Simulation summary

Formula, Symmetry, Theory, Remark, Atomic volume [Å^3/atom], expt.
Pb₂UCoO₆, Fm3̄m, DFT (PBEsol), doubtful, 13.5, -
SrAu₂SnSe₃S, P1, r2SCAN meta-GGA, -, 28.3, -
NiAg₇, Fmmm, EAM (force field), -, 16.5, -
MgZn₃Se₂TeS, Cm, r2SCAN meta-GGA, -, 24.1, -
Ti₃Co₄Al, Fmmm, r2SCAN meta-GGA, -, 12.9, -
AlIrCo₄, F4̄3m, DFT (PBEsol), -, 11.7, -
GaGeSe, R3̄m, rVV10, -, 25.4, -
Ir₄Ag₂Rh, Cmcm, DFT (PBEsol), -, 14.7, -
PtZn4Ag4, Cm, HISS, -, 15.9, -
U₂MoWN₈, I4/mmm, OFR2, -, 10.9, -
LaTl₂BiSe₄, P2/m, r2SCAN meta-GGA, -, 31.3, -
CsGaC₂O₆, P1̄, HSE06 hybrid DFT, -, 13.8, -
In4Ga3Te6Se, P-1, MACE-MPA-0 (machine-learned potential), -, 28.2, -
SrPb₂SnTe₄, P4/mmm, HSE06 hybrid DFT, -, 34.8, -
Mo₃As, Pm3̄n, SevenNet-0 (machine-learned potential), -, 15.2, -
AuInBi, C2/m, r2SCAN meta-GGA, -, 26.5, -
AlTa₂W₅, Pm, MACE-MPA-0 (machine-learned potential), -, 16.3, -
Zn2Ge3O8, C2/m, r2SCAN meta-GGA, -, 10.4, Zn2Ge3O8 (P4332): volume 10.65 Å³/atom (diffraction)
YbNi₂As₂, Fmmm, HSE06 hybrid DFT, -, 16.1, -
PuOI, P4/nmm, DFT (PBEsol), -, 23.9, volume 24.97 Å³/atom (diffraction)
Ta₃NbV, C2/m, DFT (PBEsol), -, 16.7, -
ZrPt₂Se₅Te, Cm, r2SCAN+D3(BJ), -, 24.2, -
Pd₃Zn₂Al₂, R3̄m, DFT (PBEsol), -, 15.0, -
YAgSe₂, P3m1, r2SCAN meta-GGA, -, 26.4, -
GeSSe, Pccm, rVV10, -, 27.7, -
Pd₃PtSn₈, Pm3̄m, r2SCAN meta-GGA, -, 22.8, -
Cu₂ZnCdGa₂S₆, P1, DFT (PBEsol), -, 19.4, -
Pt3AuZn2, P4/mmm, r2SCAN meta-GGA, -, 14.9, -
Ta₃TiC₃Si, Cm, r2SCAN meta-GGA, -, 13.6, -
YNbSe₄, C2/c, DFT (PBEsol), -, 23.8, -
Hg₃S₂Se, P3m1, r2SCAN+D4, -, 26.9, -
Fe3Ga2, R-3m, r2SCAN meta-GGA, -, 13.7, -